Be4GaAsTe4 (Pmn2_1, orthorhombic) / DFT-HSE06 / theoretical least direct gap 2.43 eV
caesium pertechnetate (CsTcO4) (Pnma, orthorhombic) / DFT-HSE06 / theoretical least direct gap 5.13 eV
Li7O2I3 (I4/mmm, tetragonal) / r²SCAN+D4 / theoretical least direct gap 4.94 eV
indium monochloride (InCl) (Fm-3m, cubic) / r²SCAN+rVV10 / theoretical least direct gap 1.38 eV
CsZnF3 (P63/mmc) / DFT-r2SCAN / theoretical least direct gap 5.70 eV
sodium yttrium oxide (NaYO2) (C2/c, monoclinic) / DFT-HSE06 / theoretical least direct gap 5.97 eV
rubidium hexafluorohafnate(IV) (Rb2HfF6) (P-3m1, trigonal) / DFT-HSE06 / theoretical least direct gap 9.55 eV
PbMgZrF8 (C2/c, monoclinic) / DFT-HSE06 / theoretical least direct gap 7.12 eV
Be3N2 (P63/mmc) / DFT-HSE06 / theoretical least direct gap 6.17 eV; vs experiment: Be3N2 (Ia-3): band gap 3.8 eV (film, ellipsometry)
chalcopyrite silver aluminium diselenide / DFT-HSE06 / theoretical least direct gap 2.34 eV; vs experiment: band gap 2.55 eV
Ba2Pb2Ti3O10 (Fmm2, orthorhombic) / DFT-HSE06 / theoretical least direct gap 3.69 eV
ThCu2As2 (P-3m1, trigonal) / r²SCAN+rVV10 / theoretical least direct gap 0.78 eV